DFT results

trigonal CSi₅ in P3m1, under biaxial strain of -1.6% in the (0001) plane / r2SCAN+rVV10 / density of states within about 0.2 eV of the Fermi level: 0.109 states/eV per atom / energy relative to the unstrained cell: 5.558 meV/atom / mean in-plane stress, positive in tension: -3.320 GPa
bct indium, uniaxial strain ε = +0.8% along [110] / PET-OMat-S (machine-learned potential) / volume: 27.4 Å³ per atom [experiment: unstrained In (I4/mmm): volume 26.14 Å³/atom (diffraction)]
rhombohedral AcH₆Rh in R3̄m, biaxially strained by -3% in the (0001) plane, cell otherwise fixed / DFT-HSE06 / calculated smallest direct gap: 3.200 eV / energy relative to the unstrained cell: 10.32 meV/atom / mean in-plane stress, positive in tension: -5.887 GPa
rhombohedral dimolybdenum carbide (Mo₂C) in R3̄m / DFT-PBEsol / volume: 12.1 Å³ per atom
Se in P42/mnm / r2SCAN+D3(BJ) / volume: 27.6 Å³ per atom [experiment: Se (P21/c): volume 30.28 Å³/atom (diffraction)]
orthorhombic Al₂NP in Pmc2₁ / r2SCAN+D3(BJ) / hole mass (harmonic mean over directions): 0.444 m_e
HfSnO4 in Cmmm, -2.25% biaxial strain in the (100) plane / HSE06+BSE / refractive index at 589 nm with excitons: 2.059
cubic Mg₆O₈Sn in Fm3̄m / DFT-HSE06 / calculated smallest direct gap: 5.572 eV
trigonal As₂B₃Sb in P3m1 / DFT-HSE06 / calculated band gap: 1.30 eV
NbWAl in Imma / DFT-PBEsol / volume: 16.3 Å³ per atom
tetragonal Cu₂HgSnTe₄ in I4̄2m, under biaxial strain of +1.5% in the (001) plane / DFT-PBEsol / energy relative to the unstrained cell: 2.166 meV/atom / mean in-plane stress, positive in tension: 0.783 GPa
Mg2BeTe3 in Cc / PBEsol+D3(BJ) / volume: 28.1 Å³ per atom
monoclinic AlLuO₇Si₂ in C2 / r2SCAN+D3(BJ)-ATM / mean electronic relative permittivity: 3.086 / long-wavelength refractive index (mean over directions): 1.756
AgBi3S6 in P-1, +1.6% uniaxial strain along [010], other dimensions held / DFT-r2SCAN / lowest optical phonon at the zone centre (negative if imaginary): 28.96 cm⁻¹
WC-type niobium mononitride in P6̄m2 / vdW-DF-cx / calculated band gap: 0.00 eV [experiment: NbN (δ, cubic, Fm-3m): band gap 0 eV (a metal, no gap)]
YIn5O9 in Cm / SevenNet-0+D3(BJ) (machine-learned potential) / highest zone-centre vibration of the computed cell: 602.4 cm⁻¹
orthorhombic ordered Sn₀.₅Si₀.₅O₂ in Pnc2 / rigid-ion Morse (force field) / bulk modulus: 176 GPa
VMoF6 in R-3 / PBEsol+SOC / largest spin moment on one atom: 2.407 μB / largest orbital moment on one atom, in size: 0.091 μB
NaAgSe in P63/mmc / PET-MAD-S 1.6 (machine-learned potential) / volume: 22.5 Å³ per atom
tetragonal ILaO₄Sc₂ in P4/mmm / r2SCAN-L / hole mass (harmonic mean over directions): 0.651 m_e
tetragonal Mo₅NbRh₂ in P4̄m2, constrained to the Ta₅NbRh₂ lattice / DFT-r2SCAN / density of states within about 0.2 eV of the Fermi level: 1.264 states/eV per atom
trigonal Co₂CuTa₃ in P3̄m1 / PET-OMat-S (machine-learned potential) / energy of formation: -0.02 eV per atom
rhombohedral ordered Zr₀.₅Hf₀.₅N in R3̄m / DFT (LDA) / energy of formation: -2.21 eV per atom
TiF in R-3m, at 1.5 GPa / HSE06+D3(BJ) / volume: 12.2 Å³ per atom